Simulation summary

* Ba3FeSn2O9 in P-3m1, No. 164, at 10 GPa: r2SCAN dilatation ΔV/V -5.498 %
* SnSi2O6 in C222, No. 21, P2 order with 33% unlike pairs: r2SCAN density 3.151 g/cm³, average nearest-neighbor distance 1.682 angstrom, length of lattice vector a 5.149 angstrom, b 9.116 angstrom, length of lattice vector c 12.17 angstrom
* Nb2Ru5Al in Pmmm, on the lattice of Nb2Ru5Co: LDA density of electronic states g(E) within roughly 0.2 eV on either side of the Fermi level 0.937 states/eV per atom
* cubic Pb2ScTaO6 in Fm-3m, No. 225: SevenNet-0 (machine-learned potential) E_form -2.4 eV atom⁻¹
* cubic perovskite BaMoO3 in Pm-3m, No. 221: SevenNet-l3i5 (machine-learned potential) VRH shear modulus G 30.60 GPa, VRH Young's modulus 85.85 GPa, elastic constant C11 170.2 GPa, elastic constant C12 135.3 GPa, elastic constant C44 44.52 GPa, Hill-averaged Poisson ratio 0.403 [measured: shear modulus 94 GPa (cubic perovskite)]
* Cd2Sn2PSb3 in C2, No. 5, +2.4% biaxial strain in the (001) plane: MACE-MPA-0+D3(BJ) (machine-learned potential) energy difference ΔE with respect to the unstrained lattice 4.469 meV atom⁻¹, average in-plane stress (tensile positive) 0.925 GPa
* Ti4Mo3 in Cm, No. 8, -2% biaxial strain in the (010) plane: PBEsol average volume per atom 15 Å3/atom
* PbGe3 in P3m1, No. 156, on the lattice of SnGe3: r2SCAN density of electronic states g(E) within roughly 0.2 eV on either side of the Fermi level 0.248 states/eV per atom
* Ag3BiSe4 in Pc, No. 7: PET-OMat-S (machine-learned potential) E_form -0.1 eV atom⁻¹
* MnFe2SiGe in Pmm2, No. 25: HSE06 net magnetization 1.7 μ_B/atom
* BaSrZn2 in R3m, No. 160: WC lowest zone-centre optic mode frequency (negative when imaginary) 63.32 cm⁻¹
* Fe3Sn in Pm-3n: r2SCAN average volume per atom 14 Å3/atom [measured: Fe3Sn (P63/mmc): volume 13.98 Å³/atom (diffraction)]
* TiSi in Pm-3m, No. 221: r2SCAN average volume per atom 15 Å3/atom
* GaAl6BN8 in P3m1, No. 156: PBEsol average volume per atom 10 Å3/atom
* C4F6 in R-3m, No. 166, at 4.5 GPa: HSE06+D3 average volume per atom 11 Å3/atom
* NiTa2Cl12 in P-1, No. 2: rVV10 (remark: doubtful) hole conductivity effective mass (directional harmonic mean) 3.618 m₀
* PtCuSn6 in R-3, No. 148: PBEsol average volume per atom 23 Å3/atom
* Sr3RuFe2O9 in P-3m1: PBEsol net magnetization 0.6 μ_B/atom
* Mg2SnCdSe4 in C2/m, +1.5% biaxial strain in the (010) plane, other dimensions held: PBEsol energy difference ΔE with respect to the unstrained lattice 4.266 meV atom⁻¹, average in-plane stress (tensile positive) 2.070 GPa
* TiSn3S7Se in R3m, No. 160, -2% uniaxial strain along [0001]: evGW@r²SCAN calculated Eg^dir 1.582 eV
* CoIr3 in I4/mmm, No. 139: PBEsol average volume per atom 13 Å3/atom
* Ti5Hf in Amm2, No. 38, on the lattice of Ti5Ta: MS-PBEl calculated VBM–CBM gap 0.0 eV
* Pd4AgAuSn2 in P4/nmm, No. 129: WC density of electronic states g(E) within roughly 0.4 eV on either side of the Fermi level 0.420 states/eV per atom
* C10H8N2 in P21/c, No. 14, at 1.5 GPa: r²SCAN+D3(BJ) conduction-band effective mass 3.53 m₀